crystal & symmetry & system & experiment & theory & remark & result \\
\hline
spinel cobalt gallate & - & - & - & r²SCAN & not the ground state & highest spin magnetic moment among all atomic sites 2.459 μB \\
ZrSiO4 & P4/nbm & - & ZrSiO4 (I41/amd): volume 10.97 Å³/atom (diffraction) & rigid-ion Morse (force field) & - & mean atomic volume 9.9 Å^3/atom \\
Ba4SrZr5O15 & Cmmm & - & - & PBE & - & length of lattice vector a 5.965 angstrom; lattice parameter b 29.80 angstrom; lattice constant c 4.216 angstrom; ρ_calc 5.907 g/cm3; mean NN distance 2.276 angstrom \\
Hg5S4Se & Immm & - & - & PBE & - & formation energy 0.04 eV per atom \\
In4P3As & Amm2 & - & - & PBEsol & - & polycrystalline shear modulus in the Voigt-Reuss-Hill approximation 30.79 GPa; Hill-averaged Young's modulus 79.59 GPa; Poisson's ratio (Hill) 0.292; HV (empirical estimate) 4.650 GPa; aggregate compressional wave velocity VP 4.584 km/s \\
WCrN2 & P-3m1 & - & - & r²SCAN & doubtful & N(E) within ~0.2 eV of EF 0.635 states/eV per atom; average Fermi velocity 4.607 10⁵ m/s \\
Fe2CoPd & P4/mmm & -3.6% biaxial strain in the (001) plane & - & SCAN & - & magnetic moment 2.00 μ_B/atom \\
beta-NaFeO2-type magnesium silicon nitride & - & (001) in-plane biaxial strain of +1.6% & - & PBE & - & mean atomic volume 11.1 Å^3/atom \\
Sc2InAl3N6 & C2/m & - & - & LDA & - & calculated minimum direct energy gap 2.035 eV \\
CaF2 (calcium difluoride) & Fm-3m & +6.75% shear, axes [001] and [110] & - & revPBE & - & CBM effective mass 0.56 m₀ \\
Li2Be2CS & P4mm & - & - & RPBE & - & direction-averaged hole mass mh (harmonic mean) 0.750 m₀ \\
Nb3Ga & Pm-3m & - & - & r²SCAN & - & N(E) within ~0.2 eV of EF 1.123 states/eV per atom \\
kieserite-type MgH2SeO5 & - & +3% strain applied along the [010] axis & - & PET-OMat-S (machine-learned potential) & - & mean atomic volume 11.4 Å^3/atom \\
Hg3In2S6 & P3m1 & +2% strain applied along the [11-20] axis & - & rev-vdW-DF2 & - & average transverse strain -0.885 % \\
rutile-type calcium dibromide & - & -1% strain applied along the [110] axis & - & PBEsol & - & direction-averaged hole mass mh (harmonic mean) 1.596 m₀; strain energy 0.540 meV/atom; uniaxial stress σ (positive in tension) -0.478 GPa \\
BaHfN2 & R3m & in the unit cell of BaHfO2 & unstrained BaHfN2 (P4/nmm): band gap 2.17 eV (polycrystal, optical absorption edge) & PBE & - & calculated bandgap energy 1.71 eV \\
NbW2Ta & P2/m & -1.6% biaxial strain in the (001) plane & - & PET-OMat-S (machine-learned potential) & - & strain energy 7.413 meV/atom; ⟨σ∥⟩ (tension positive) -4.481 GPa \\
Na2Sb2O3S3 & R3 & - & - & PBE & - & N(E) within ~0.2 eV of EF 0.159 states/eV per atom \\
HfSiO4 & P-421m & - & HfSiO4 (I41/amd): volume 10.73 Å³/atom (diffraction) & PET-MAD-S 1.6 (machine-learned potential) & - & mean atomic volume 10.0 Å^3/atom \\
TaWMo2S8 & Pmm2 & +3.6% strain applied along the [100] axis & - & GFN1-xTB (tight binding) & - & N(E) within ~0.4 eV of EF 0.279 states/eV per atom; strain energy 9.541 meV/atom; uniaxial stress σ (positive in tension) 4.644 GPa \\
V2WHf2C5 & R-3m & - & - & MACE-MPA-0 (machine-learned potential) & - & formation energy -0.52 eV per atom \\
ZnTe (zinc telluride) & F-43m & - & bulk modulus 51 GPa (zincblende) & WC & - & bulk modulus B0 51 GPa \\
Ca2Co3P4 & I4/mmm & - & - & PBE & - & mean atomic volume 15.5 Å^3/atom \\
Al3GaSb2As2 & Cmm2 & - & - & SCAN & - & direction-averaged hole mass mh (harmonic mean) 0.188 m₀ \\